[PBE+D3(BJ)] In2PBr (R3m): enthalpy of formation = -0.2 eV per atom
[r²SCAN+D4] AcI3 (P63/m) (remark: doubtful): directional harmonic mean hole mass ⟨1/m_h*⟩⁻¹ = 0.756 m_e
[MACE-MPA-0 (machine-learned potential)] AlTaO4 (Cmmm): bulk modulus K = 202 GPa
[RPBE] CsCl-type RhMg (Pm-3m): volume = 16 A^3/atom [observed: volume = 14.88 Å³/atom (diffraction)]
[r2SCAN meta-GGA] HfSiC2 (P3m1) (remark: doubtful): enthalpy of formation = -0.3 eV per atom
[rev-vdW-DF2] TiSe (P63/mmc), +2.4% biaxial strain in the (0001) plane: volume = 18 A^3/atom [observed: unstrained TiSe (P63/mmc): volume = 17.06 Å³/atom (diffraction)]
[DFT (PBE)] rock salt NaBr (Fm-3m), at 6 GPa (remark: without LO-TO splitting): highest Γ-point phonon frequency = 193 cm^-1 [observed: NaBr (Fm-3m): highest zone-centre phonon = 135 cm⁻¹ (film, far-infrared transmission)]
[HSE06 hybrid DFT] ordered Sc0.5In0.5N (P4/mmm): calculated lowest direct band-gap energy E_dir = 2.064 eV